Benchmark for Th2Zn17-type Dy2Zn17

Volume
- calculated, DFT (r2SCAN): 15.38 Å³/atom
- experiment: 16.04 Å³/atom (diffraction)